We ran r²SCAN+rVV10 on rhombohedral HgTlSi₇As (R3m) and found that its density ρ is 4.81 g/cm³, its formation energy ΔE_cp relative to the most competing phases is 93 meV atom⁻¹ and its E_coh per atom is 3.92 eV/atom.
When cubic Sc₃GeB (Pm3̄m) is calculated with GGA-PBE, the ΔH_f is -0.53 eV/atom.
When rhombohedral RuReO₆ (R3̄) is calculated with r²SCAN, the density ρ is 6.41 g/cm³, the E_coh per atom is 5.18 eV/atom and the D(E_F) is 0.14 per eV per atom.
We ran r²SCAN with independent particles and G0W0's gap on monoclinic In₂Se₃ (Cc) (gap: G0W0, wavelength: 589, thickness: 500) and found that its spread in the absorption edge across light polarizations is 0.54 eV, its abs. coeff. (589 nm) is 2.39 per μm, its maximum theoretical power conversion efficiency (PCE) of a solar absorber layer 500 nm thick is 23.1 % and its ion-clamped dielectric constant within the independent-particle approximation (IPA) is 6.39. Experiment gives In2Se3 (phase not stated) an electronic permittivity of 9.53.
We ran r²SCAN on orthorhombic BaPd₃Ge₂ (Imma) and found that its ΔH_f is -0.65 eV/atom.
We ran PBEsol, at 300 K with vibrations on Ta3C2N (R-3m) and found that its PBEsol volume at 300 K including vibrational effects is 10.85 Å³ per atom.
When orthorhombic BaNiO₂ (Fdd2) is calculated with r²SCAN, the volume is 15.2 Å³ per atom. Experiment gives BaNiO2 (Cmcm) a volume of 15.66 Å³/atom (diffraction).
We ran r²SCAN on MnBr2 (P-31m) and found that its density ρ is 4.60 g/cm³, its formation energy ΔE_cp relative to the most competing phases is 53 meV atom⁻¹ and its E_coh per atom is 3.15 eV/atom. When MnBr2 (P-3m1) is measured, the density is 4.38 g/cm³ (given as specific gravity) and the cohesive energy is 3.09 eV per atom (heats of formation).